When NbVS5 (P4/nmm) is calculated with PET-MAD-S 1.6 (machine-learned potential), the volume is 26 Å³/atom.
When tetragonal Hg7Cu (I4/mmm) is calculated with vdW-DF3-opt2, the volume is 23 Å³/atom.
We ran DFT (PBEsol) on monoclinic CrTiN2 (Cm) and found that its volume is 9 Å³/atom.
When monoclinic B2S2O9 (C2) (at 6 GPa) is calculated with rev-vdW-DF2, the volume is 9 Å³/atom.
When tetragonal CClN (I4mm) (at 1.5 GPa) is calculated with PET-OMAD-S+D3(BJ) (machine-learned potential), the volume is 19 Å³/atom. Measurements on CClN (Pmmn) at ambient pressure find a volume of 21.63 Å³/atom (diffraction).
When monoclinic C4H7BrClNS2 (Cc) (at 1 GPa) is calculated with rVV10, the volume is 12 Å³/atom.
When monoclinic TaNb3Ru2Si4 (Cm) is calculated with DFT (r2SCAN), the volume is 15 Å³/atom.
We ran hybrid DFT (HSE06) on monoclinic Sc5GeSeS4 (C2/m) (+1.2% biaxial strain in the (010) plane) and found that its volume is 21 Å³/atom.